First-principles data

* BiGe6As (space group R3m): PBEsol volume 21 Å³/atom
* Mo3ReS6Te2 (space group Imm2), (010) plane strained biaxially by +0.75%: rev-vdW-DF2 volume 20 Å³/atom
* B4Cr2InTa (space group Pmmm): PET-OMat-S (machine-learned potential) volume 10 Å³/atom
* Ga2Rh (space group P4/mmm): r2SCAN volume 17 Å³/atom
* Cu4Ti3 (space group I4/mmm): BEEF-vdW volume 14 Å³/atom; vs observed: volume 13.86 Å³/atom (diffraction)
* GeN4Y2Zn (space group I-42m): MS0 volume 15 Å³/atom
* SnH2F2 (space group C2/c): r²SCAN+D3(BJ) (remark: doubtful) volume 12 Å³/atom
* CS2 (space group Pbcn), under an applied pressure of 2 GPa: HSE06+D3 volume 23 Å³/atom
* Au2HgS2SnTe2 (space group Fmm2): SCAN+rVV10 volume 28 Å³/atom
* LaCoGe3 (space group I4mm): r2SCAN volume 19 Å³/atom; vs observed: volume 18.67 Å³/atom (diffraction)
* B4Co3Fe (space group Pm), uniaxial strain ∥ [010]: -2.25%: PBEsol volume 8 Å³/atom
* OSe2 (space group C2): rev-vdW-DF2 volume 19 Å³/atom
* BaCd2Cs2Se4 (space group C2/m): r2SCAN volume 36 Å³/atom
* Ge2La2MgZn (space group Immm): HSE06 volume 24 Å³/atom
* Br6MgSbTl (space group P312): SevenNet-0 (machine-learned potential) volume 37 Å³/atom
* CaO3Se (space group P2_1/c): MACE-MPA-0 (machine-learned potential) volume 15 Å³/atom
* Ag5Mg (space group C2/m): r2SCAN volume 17 Å³/atom
* Al4CuNi2 (space group R3m): HSE06 volume 13 Å³/atom
* LiPS (space group P2_1/m): rev-vdW-DF2 volume 19 Å³/atom
* fcc Ir: GFN1-xTB (tight binding) volume 15 Å³/atom; vs observed: volume 14.15 Å³/atom (diffraction)
* Mn2Se6Ti (space group P-3m1): r²SCAN+rVV10 volume 21 Å³/atom
* Mo6SnGa (space group P4/mmm): PET-MAD-S 1.6 (machine-learned potential) volume 16 Å³/atom
* CoFe2Ge8Ni (space group Immm): r2SCAN volume 17 Å³/atom
* IrNb (space group P4/mmm): WC volume 16 Å³/atom; vs observed: volume 15.67 Å³/atom (diffraction)
* IrRbS2 (space group P-3m1): PBEsol volume 21 Å³/atom
* KMn3O6 (space group C2/m): PBEsol volume 13 Å³/atom
* Au2SrZn2 (space group P4/nmm): MACE-MPA-0 (machine-learned potential) volume 22 Å³/atom
* wurtzstannite Cu2S4SnZn, (010) plane strained biaxially by -1.2%: SevenNet-l3i5 (machine-learned potential) volume 20 Å³/atom; vs observed: unstrained Cu2S4SnZn (I-4): volume 20.02 Å³/atom (293 K, diffraction)
* CuNb2TaW4 (space group R-3m): HSE12s volume 16 Å³/atom
* Ge4SSeSn4Te6 (space group Pm), (001) plane strained biaxially by -2%: HSE06 volume 28 Å³/atom
* CePtSi (space group I4_1md), under an applied pressure of 4.5 GPa: r2SCAN volume 20 Å³/atom
* HgSnBi2 (space group I-42d): PBEsol volume 38 Å³/atom